Simulation summary

Q: What does DFT-PBE give for WMo3C4 [Pmm2]?
A: The V/N is 10.5 Å3/atom.

Task: estimate the revPBE result for LaCuAl3 [I4mm].
Answer: DOS within ~0.2 eV of EF 0.292 states/eV per atom

Q: What does HSE06@PBE give for Al6P3As2Sb [C2] (+2.4% shear strain between [010] and [001])?
A: The calculated direct band gap is 1.717 eV.

Q: What does PBE0@PBE give for ordered Ga0.625Al0.375S [P3m1]?
A: The calculated VBM–CBM gap is 2.58 eV.

Task: estimate the DFT-PBEsol result for BaCaRu2O6 [I-42m] (on the lattice of SrCaRu2O6).
Answer: net magnetization 0.30 μB per atom

Task: estimate the DFT-PBE result for CaBeTiPb2 [P4/nmm].
Answer: spin polarization near the Fermi level -15.32 % and maximum site-projected spin moment 1.001 μB

Q: What does DFT-r2SCAN give for ordered In0.25Ga0.25Al0.5As0.5Sb0.5 [Pm] (-1.2% biaxial strain in the (001) plane)?
A: The V/N is 27.0 Å3/atom.

Task: estimate the DFT-r2SCAN result for PbGe2C3 [P3m1].
Answer: heat of formation 0.81 eV/atom

Task: estimate the PBE+U result for BaEu2WO6 [R-3].
Answer: net magnetization 1.40 μB per atom

Q: What does r2SCAN+rVV10 give for Sn4S5Se3 [Cm] (remark: doubtful)?
A: The directionally averaged hole effective mass (harmonic mean) is 0.688 m_0.

Task: estimate the DFT-PBE result for PbF2 [Fm-3m].
Answer: mass density 7.563 g/cm^3, mean NN distance 2.595 Å, a 5.994 Å and mean bond length between the Pb site and its 8 nearest neighbours 2.595 Å
In experiments on PbF2 (Fm-3m), the density is 7.762 g/cm³ (CaF2 type, powder, 310 K, X-ray diffraction) and a = 5.94 Å.

Q: What does DFT (LDA) give for MgSbF5 [P21/c] (+1.6% biaxial strain in the (010) plane, other dimensions held)?
A: The E(ε) − E(0) is 2.167 meV per atom and the ⟨σ∥⟩ (tension positive) is 1.650 GPa.

Q: What does PET-MAD-S 1.6 (machine-learned potential) give for ordered PdSn0.5Si0.5 [Pmn21]?
A: The bulk modulus is 113 GPa.

Q: What does DFT-PBE give for Ca2AuAs [Fm-3m] (-3% biaxial strain in the (110) plane)?
A: The lowest ω_opt(Γ) (< 0 if imaginary) is 55.87 cm⁻¹.

Task: estimate the PBEsol+SOC result for tetragonal LaOCl [P4/nmm].
Answer: C44 32.79 GPa, ν_VRH 0.293, longitudinal acoustic velocity (polycrystalline average) 4.838 km/s, polycrystalline transverse sound velocity 2.616 km/s and Debye temperature derived from elastic moduli 326.3 K

Task: estimate the PBE+D3(BJ) result for CoSnH3 [Cmcm] (+1.5% uniaxial strain along [001]).
Answer: DOS within ~0.2 eV of EF 0.396 states/eV per atom, E(ε) − E(0) 0.524 meV per atom and stress along the uniaxial loading direction (positive for tension) 1.294 GPa

Q: What does SCC-DFTB (tight binding) give for Ag [Fm-3m]?
A: The bulk modulus is 106 GPa.
When it is measured, the bulk modulus is 103.6 GPa (fcc, 298 K).

Task: estimate the GFN1-xTB (tight binding) result for a 2D sheet of MoSe2 (+2.4% uniaxial strain in its plane, at right angles to a shortest lattice vector).
Answer: E(ε) − E(0) 4.103 meV per atom and uniaxial membrane stress (negative in compression) 1.633 N/m

Q: What does SCAN give for ordered ZnGeAs0.5P1.5 [C2]?
A: The calculated VBM–CBM gap is 1.29 eV.

Q: What does mBJ give for MnSbSe2I [C2/m] (spins alternating (001) planes)?
A: The maximum site-projected spin moment is 4.291 μB.

Q: What does DFT-r2SCAN give for PbSrTi2O6 [P4mm]?
A: The heat of formation is -2.99 eV/atom.

Task: estimate the DFT-PBE result for a 2D sheet of Mg2SiSe6S (-0.75% biaxial strain in its plane) (remark: doubtful: the cells may differ in a second way, such as a distortion that only some of them made, so their differences needn't come from the stated change).
Answer: electron affinity (EA) 5.06 eV

Q: What does revTPSS give for Li2BiNbO6 [R3]?
A: The electron effective mass m* is 0.69 m_0.

Q: What does DFT-PBE give for Ca3SnS [Pm-3m] (on the lattice of Ca3GeS)?
A: The mean NN distance is 2.848 Å and the mean bond length between the Sn site and its 12 nearest neighbours is 3.720 Å.